Simulation summary

When Sn3Ge2Pb7 (Cm) is calculated with GGA-PBEsol, the volume per atom is 36.4 Å^3/atom. When Hf₂GaSb₃ (P-4m2) (under 3 GPa pressure) is calculated with vdW-DF3-opt1, the volume per atom is 21.2 Å^3/atom. When spinel germanium nitride (+1.5% [111] uniaxial strain) is calculated with r²SCAN, the volume per atom is 10.0 Å^3/atom. When MgPbPAs (I2₁2₁2₁) is calculated with PET-MAD-S 1.6+D3(BJ) (machine-learned potential), the volume per atom is 27.4 Å^3/atom. We ran r²SCAN+SOC on Ta5C2Ge2Sn (R3m) and found that its volume per atom is 17.9 Å^3/atom. When Zr4S7Te (R3m) is calculated with BLYP, the volume per atom is 26.8 Å^3/atom. When TaNb₃CN₃ (P3m1) is calculated with HSE, the volume per atom is 13.1 Å^3/atom. We ran Stillinger-Weber (force field) on Cd₂HgZn₂Te₅ (R3m) and found that its volume per atom is 31.5 Å^3/atom. When Li₃LaAs₂ (P-3m1) is calculated with MS1, the volume per atom is 19.1 Å^3/atom. In the lab, MgTe2 (Pa-3) shows a volume of 28.89 Å³/atom (diffraction). We ran r²SCAN on MgTe₂ (magnesium ditelluride) (Pnnm) and found that its volume per atom is 30.5 Å^3/atom. We ran GGA-PBEsol on YAuAgAl (Imm2) and found that its volume per atom is 19.1 Å^3/atom. We ran PET-MAD-S 1.6+D3(BJ) (machine-learned potential) on Al₈P₇As (F-43m) and found that its volume per atom is 20.5 Å^3/atom. When Sr₂Ca₂Bi₂S (I4/mmm) (-4.5% [001] uniaxial strain) is calculated with HSE, the volume per atom is 32.9 Å^3/atom. When CdHOBr (P6₃mc) is calculated with LAK, the volume per atom is 17.0 Å^3/atom. When CsMnSe₂ (I-4m2) is calculated with PET-OMat-S (machine-learned potential), the volume per atom is 31.2 Å^3/atom. We ran GGA-PBEsol on Sn2GeSiO8 (Cmmm) and found that its volume per atom is 10.3 Å^3/atom.